* K2SnBr4 [C2/m, No. 12]: HSE06 V/N 36.4 Å³ per atom
* Cu2GaBSe3S [Pm, No. 6]: r2SCAN V/N 18.6 Å³ per atom
* AgCu2BiSe4 [Fmm2, No. 42]: r2SCAN V/N 25.0 Å³ per atom
* Al4Si2SeS [I-4]: r2SCAN V/N 22.5 Å³ per atom
* Rh3Pt4 [Fmmm]: PET-OMat-S (machine-learned potential) V/N 14.9 Å³ per atom
* HfTi2O [Cmmm]: r2SCAN V/N 14.5 Å³ per atom
* Rb2NaMnF6 [I4/mmm, No. 139]: HSE06 V/N 15.5 Å³ per atom [experimental value: volume = 15.15 Å³/atom (diffraction)]
* In2O3 [C2/m]: PBEsol V/N 13.2 Å³ per atom [experimental value: In2O3 (R-3c): volume = 12.61 Å³/atom (diffraction)]
* ordered Ba0.5Sr0.5LaCo2O5 [I4/mmm, No. 139]: PBEsol (remark: doubtful) V/N 12.2 Å³ per atom
* K2CdPbO4 [P2/m, No. 10]: PBEsol V/N 15.2 Å³ per atom
* ordered Ga0.4Al0.6Sb0.8P0.2 [Cm, No. 8]: MACE-MPA-0 (machine-learned potential) V/N 27.8 Å³ per atom
* Rb2HOCl [P2_1/m, No. 11]: r2SCAN V/N 24.1 Å³ per atom
* ordered Ba0.25Sr0.75AgAs0.5Sb0.5 [Cm, No. 8]: MACE-MPA-0 (machine-learned potential) V/N 27.8 Å³ per atom
* wurtzite mercuric telluride: Stillinger-Weber (force field) V/N 33.7 Å³ per atom [experimental value: HgTe (F-43m): volume = 33.70 Å³/atom (diffraction)]
* HfPdGa2 [Pnma]: PET-MAD-S 1.6 (machine-learned potential) V/N 16.3 Å³ per atom
* Ti3TaS2Te5Se [Pm, No. 6]: rVV10 V/N 25.8 Å³ per atom